Crystal; Space group; Case; Theory; Remark; Result; expt.
RhNiCuAl; P4mm; -; DFT-PBEsol; -; enthalpy of formation -0.24 eV/atom; -
Ge3SSeTe; P3m1; -; DFT-PBE; -; average volume per atom 24.2 Å³/atom; -
MgZn3S3Se; R3m; -; PET-OMat-S (machine-learned potential); -; enthalpy of formation -0.93 eV/atom; -
NbMoO4; I-4m2; -; DFT-PBE; -; net magnetic moment μ 0.45 Bohr magnetons per atom; -
cubic AlP; -; -1% biaxial strain in the (110) plane; GFN1-xTB (tight binding); -; average volume per atom 21.2 Å³/atom; -
half-Heusler IrMnSb; F-43m; -; DFT-r2SCAN; -; "near-Fermi-level density of states (DOS, window half-width ≈ 0.2 eV) 0.488 states/eV per atom; Fermi velocity averaged over the Fermi surface 5.236 10⁵ m/s; spin polarization ratio near the Fermi energy 24.50 %; largest single-site spin moment (m_max) 3.605 μ_B"; -
Nb4SiCN2; C2/m; +1.5% biaxial strain in the (001) plane; SevenNet-0 (machine-learned potential); -; "strain energy per atom 5.038 meV atom⁻¹; average in-plane stress (tensile positive) 4.055 GPa"; -
ZrSi2O6; C222; +3.6% biaxial strain in the (001) plane; DFT-r2SCAN; -; "lattice constant a 5.351 Å; b lattice parameter 10.27 Å; c-axis length 5.708 Å; crystallographic density Dx 2.576 g/cc; nearest-neighbor distance averaged over all atoms 1.662 Å; minimum first-shell coordination distance d_min of Zr 1.963 Å"; -
AlYIn2O6; P3m1; at 9 GPa; DFT-r2SCAN; -; effective mass of electrons 0.31 m₀; -
Ag2TaNbO6; R-3; -; DFT-r2SCAN; -; "crystallographic density Dx 8.025 g/cc; nearest-neighbor distance averaged over all atoms 2.078 Å; lattice constant a 5.519 Å; c-axis length 13.78 Å; average Ag-site bond length (3 nearest neighbors) 2.430 Å"; -
WMoO2S2; P-6m2; at 4 GPa; PBE+D3(BJ); -; lowest zone-center optical phonon frequency (negative if imaginary) 34.66 cm^-1; -
InAlNSb; R3m; -; PET-MAD-S 1.6 (machine-learned potential); -; bulk modulus B 69 GPa; -
InAlPSb; Pmm2; -; PET-MAD-S 1.6 (machine-learned potential); -; θD from the mean sound velocity 275.3 K; -
NiMoP2; P63/mmc; +2.4% uniaxial strain along [0001]; MACE-MPA-0 (machine-learned potential); without LO-TO splitting; highest phonon wavenumber at q = 0 (without LO–TO splitting) 284 cm^-1; -
W2CoPt; Pmm2; at 4 GPa; PET-MAD-S 1.6 (machine-learned potential); -; average volume per atom 14.0 Å³/atom; -
BaSrHfZrO6; Pmmm; -; DFT-PBE; -; computed band-gap energy 3.52 eV; -
In2O3; Pnma; -; revPBE+D3(BJ); doubtful: it includes the strain energy of another functional's geometry; relative total energy (R-3c phase taken as zero) 174.2 meV atom⁻¹; -
HfW2TiSi4; Pm; -0.5% biaxial strain in the (001) plane; DFT-PBEsol; -; average volume per atom 14.8 Å³/atom; -
Nb2AsP; Imm2; +0.75% uniaxial strain along [001]; RPBE; doubtful; near-Fermi-level density of states (DOS, window half-width ≈ 0.2 eV) 0.176 states/eV per atom; -
wurtzite GaP; P63mc; -; DFT-PBE; -; average volume per atom 20.9 Å³/atom; GaP (F-43m): volume = 20.24 Å³/atom (diffraction)
ScGa2Al2N5; R3m; at 10 GPa; DFT-PBEsol; doubtful; effective mass of electrons 1.52 m₀; -
Ge5Si7; Cm; -; DFT-PBEsol; -; enthalpy of formation 0.02 eV/atom; -
InGa3Se2S2; P3m1; -; PBE+D3(BJ); -; bulk modulus B 32 GPa; -
Ta2W3; Fmmm; +1.2% biaxial strain in the (010) plane; PW91; -; near-Fermi-level density of states (DOS, window half-width ≈ 0.2 eV) 0.551 states/eV per atom; -